crystal & symmetry & case & experiment & theory & result \\
\hline
TaCo2Al & Fm-3m & -2.25% uniaxial strain along [110], other dimensions held & unstrained TaCo2Al (Fm-3m): ordered moment 0.75 μB (for Co) & TPSS & density of states within about 0.2 eV of the Fermi energy 0.237 states/eV per atom; ⟨v$_{F}$⟩ 4.209 10⁵ m/s; spin polarisation near the Fermi level 97.23 %; maximum local spin moment 1.021 μ_B \\
Heusler MnCo2Si & Fm-3m & +1% biaxial strain in the (001) plane, other dimensions held & unstrained MnCo2Si (Heusler, Fm-3m): ordered moment 3.57 μB (for Mn) & LAK & density of states within about 0.2 eV of the Fermi energy 0.285 states/eV per atom; ⟨v$_{F}$⟩ 5.771 10⁵ m/s; spin polarisation near the Fermi level 81.82 %; maximum local spin moment 3.235 μ_B \\
Hf2ZrGa3 & Cmmm & +2.25% biaxial strain in the (001) plane & - & WC & density of states within about 0.2 eV of the Fermi energy 0.710 states/eV per atom; strain energy E$_{s}$ 10.67 meV atom⁻¹; ⟨σ$_{∥}$⟩ (tension positive) 4.050 GPa \\
YTi$_{2}$Mn$_{3}$ & P4/mmm & - & - & PBEsol & density of states within about 0.2 eV of the Fermi energy 0.947 states/eV per atom; spin polarisation near the Fermi level -59.09 %; isotropic shear modulus μ (Hill approximation) 52.21 GPa; Young's modulus (Voigt–Reuss–Hill average) 136.8 GPa; elastic stiffness c11 221.4 GPa; elastic stiffness c12 56.01 GPa \\
CaAu$_{3}$Si & I4mm & - & - & r2SCAN & density of states within about 0.2 eV of the Fermi energy 0.344 states/eV per atom; direction-averaged Drude plasma frequency 5.945 eV; ab-plane unscreened plasma frequency 5.938 eV; c-axis unscreened plasma energy 5.959 eV; direction-averaged ρλ 12.88 10⁻¹⁶ Ω m²; basal-plane resistivity scaling figure of merit (ρ$_{0λ}$) 12.63 10⁻¹⁶ Ω m² \\
NbWSbP & Imm2 & - & - & r2SCAN+D3(BJ)-ATM & density of states within about 0.2 eV of the Fermi energy 0.400 states/eV per atom; ⟨v$_{F}$⟩ 4.908 10⁵ m/s \\
Y$_{2}$Si$_{3}$ & Fdd2 & - & - & vdW-DF-cx & density of states within about 0.2 eV of the Fermi energy 0.412 states/eV per atom \\
Ta2V3W & R-3m & - & - & OFR2 & density of states within about 0.2 eV of the Fermi energy 0.582 states/eV per atom \\
ZrTi$_{3}$Si$_{4}$ & Cm & uniaxially strained by -1% along [100] & - & HSE06 & density of states within about 0.2 eV of the Fermi energy 0.243 states/eV per atom; strain energy E$_{s}$ 0.934 meV atom⁻¹; uniaxial stress (+ tensile, − compressive) -1.797 GPa \\
Ta$_{2}$WNi & P4/mmm & - & - & LDA & density of states within about 0.2 eV of the Fermi energy 0.918 states/eV per atom; ⟨v$_{F}$⟩ 3.334 10⁵ m/s \\
WRu$_{4}$Al$_{3}$ & Pmmm & - & - & SCAN & density of states within about 0.2 eV of the Fermi energy 0.381 states/eV per atom \\
BaOsO$_{3}$ & Pm$\bar{3}$m & - & - & BEEF-vdW & density of states within about 0.2 eV of the Fermi energy 0.897 states/eV per atom \\
Nb$_{4}$C$_{3}$N & Cmmm & - & - & r2SCAN+SOC & density of states within about 0.2 eV of the Fermi energy 0.273 states/eV per atom \\
β-WB & - & uniaxially strained by +1.2% along [010] & - & r2SCAN & density of states within about 0.2 eV of the Fermi energy 0.382 states/eV per atom; ⟨v$_{F}$⟩ 6.924 10⁵ m/s; strain energy E$_{s}$ 1.685 meV atom⁻¹; uniaxial stress (+ tensile, − compressive) 4.196 GPa \\
TiCu2Si & F-43m & - & - & PBEsol & density of states within about 0.2 eV of the Fermi energy 0.563 states/eV per atom; ⟨v$_{F}$⟩ 3.253 10⁵ m/s; isotropic shear modulus μ (Hill approximation) 31.13 GPa; Young's modulus (Voigt–Reuss–Hill average) 87.51 GPa; elastic stiffness c11 185.3 GPa; elastic stiffness c12 138.5 GPa \\
YPt$_{3}$P & I4mm & - & - & HSE06 & density of states within about 0.2 eV of the Fermi energy 0.288 states/eV per atom \\